{"formula": "CsSrBiO3", "sg": "P3", "case": "temperature: 300", "xc": "Boltzmann equation in PET-MAD, on a structure that the potential relaxed and DFT didn't", "relative weight of the Wigner coherence term in κ_lat at room temperature (BTE with an ML interatomic potential) [%]": 14.99, "fraction of the scattering of heat-carrying phonons arising from four-phonon (4ph) processes at room temperature in a Boltzmann transport calculation with a machine learning interatomic potential (MLIP) [%]": 9.5, "mean free path above which phonons carry half of the heat at room temperature (Boltzmann transport, machine-learned potential) [nm]": 19.1, "phonon thermal conductivity along a at room temperature from the BTE with MLIP force constants [W/mK]": 1.65, "MLIP-based phonon thermal conductivity in the b direction at room temperature from Boltzmann transport theory [W/mK]": 1.65, "lattice thermal conductivity along the c axis at room temperature (BTE, MLIP) [W/mK]": 0.54}
{"formula": "Cs2HgZn2SiTe6", "sg": "C2/c", "xc": "HSE06", "theoretical min. direct gap [eV]": 1.61}
{"formula": "tungsten(IV) oxide (WO2)", "sg": "Fm-3m", "case": "temperature: 300", "xc": "Boltzmann equation in r²SCAN+U", "average frequency-normalised phonon broadening at room temperature from r2SCAN+U Boltzmann transport calculations [%]": 0.86, "κ_C/(κ_P + κ_C) at room temperature (r2SCAN+U phonon BTE) [%]": 0.71}
{"formula": "CrRh3O6", "sg": "R-3", "xc": "r2SCAN", "ρ_calc [g/cm3]": 7.32, "decomposition energy (negative if stable) [meV/atom]": 22, "cohesive energy of the solid [eV per atom]": 4.94}
{"formula": "(201)-oriented SrPt2Ge2 surface", "sg": "P21/c", "xc": "r2SCAN", "E_surf [J/m^2]": 0.95}
{"formula": "Al2O3", "sg": "Cm", "xc": "r2SCAN", "remark": "without LO-TO splitting", "highest Γ-point phonon frequency [1/cm]": 991, "observed": "Al2O3 (corundum, R-3c): highest zone-centre phonon 751 cm⁻¹ (ceramic, Raman backscattering)"}
{"formula": "orthorhombic zinc tin nitride", "sg": "Pna21", "case": "gap: HSE06, wavelength: 193, period: 100, width: 30, height: 150", "xc": "an index that was given by hand", "remark": "with an index that was given by hand", "wire-grid polarisation extinction ratio for 193 nm light [dB]": 46.1, "wire grid polarizer transmission (193 nm) [%]": 28, "film n at 193 nm": 2.24, "film extinction coefficient at 193 nm": 1.12}
{"formula": "LiPdCrO4", "sg": "Imma", "xc": "r²SCAN+U", "ρ_calc [g/cm3]": 4.83, "decomposition energy (negative if stable) [meV/atom]": 211, "electronic DOS g(E_F) [per eV per atom]": 0.21}